Calculated properties

trigonal BeZnS2 (P3m1, No. 156), -1.5% biaxial strain parallel to (0001) by PBE -> theoretical minimum direct band gap 3.050 eV
HfGeSiN4 (Cm) by PBEsol -> average distance from the Hf site to its 6 nearest neighbors 2.134 Å
hexagonal cobalt(II) selenide (P6_3/mmc, No. 194) by PET-OMat-S (machine-learned potential) -> atomic volume 14.7 Å3/atom; vs experiment: volume = 15.12 Å³/atom (diffraction)
monoclinic Al2PAs (Cm, No. 8) by PET-OMAD-S (machine-learned potential) -> lowest Γ-point phonon frequency excluding acoustic modes (imaginary reported as negative) 71.04 cm⁻¹